Calculated properties

compound  space group  case  method  result  measured
Sr$_3$PBr$_3$  Pm-3m, #221  -  DSH  computed minimum vertical band gap 3.085 eV  -
Cd5S4Se  Cm  +4.5% uniaxial strain along [010], other dimensions held  HSE06  computed minimum vertical band gap 1.765 eV; total energy per atom referenced to zero strain 13.90 meV per atom; uniaxial stress (tension positive) 3.690 GPa  -
SnCa$_2$O$_4$  Pbam, #55  +1.5% isotropic strain within the (001) plane  r2SCAN  computed minimum vertical band gap 3.471 eV  unstrained SnCa2O4 (Pbam): band gap = 5.05 eV
MgCa$_2$O$_3$  Immm, #71  pressurized to 3 GPa  PBEsol  computed minimum vertical band gap 4.427 eV  -
SnCdNa$_2$S$_4$  I-4, #82  under +3.38% shear between [110] and [001]  HISS  computed minimum vertical band gap 3.482 eV  -
Ga$_2$In$_2$P$_3$As  Cmm2, #35  in the unit cell of In$_2$Ga$_2$P$_3$Sb  AK13  computed minimum vertical band gap 1.201 eV  -
PbO  I4/m  +3.6% shear strain between [100] and [001]  TASK  computed minimum vertical band gap 3.012 eV  unstrained PbO (P4/nmm): smallest direct gap = 2.84 eV (300 K, optical absorption)
PdS2Cl6  P-1  at 2 GPa  HSE06+D3  computed minimum vertical band gap 2.942 eV  -
AlAgGeS$_4$  I-4, #82  -  DD-r2SCANH  computed minimum vertical band gap 4.178 eV  -
Hg$_2$Cd$_2$MgSe$_5$  I-4m2, #119  -  r2SCAN  computed minimum vertical band gap 0.510 eV  -
PbSrNa$_2$Cl$_6$  R3, #146  in the unit cell of Na$_2$SrPbBr$_6$  HSE06  computed minimum vertical band gap 5.434 eV  -
Cu$_2$SiS$_3$  Cmc2$_1$, #36  +2.25% isotropic strain within the (010) plane  r2SCAN-L  computed minimum vertical band gap 1.436 eV  unstrained Cu2SiS3 (Cc): band gap = 2.56 eV (powder)
CuC$_2$NH$_2$Br  P-1, #2  -1.2% isotropic strain within the (010) plane  HSE06+D3(BJ)  computed minimum vertical band gap 2.476 eV  -
TePBr  P3m1, #156  -  HLE17  computed minimum vertical band gap 1.056 eV  -
SnSrF$_6$  Fm-3m, #225  -  GLLB-SC  computed minimum vertical band gap 10.72 eV  -
beta-InSe  -  +0.5% uniaxial strain parallel to [11-20]  LDA+SOC  computed minimum vertical band gap 0.166 eV  unstrained InSe (P63/mmc): band gap = 1.27 eV (300 K, optical absorption)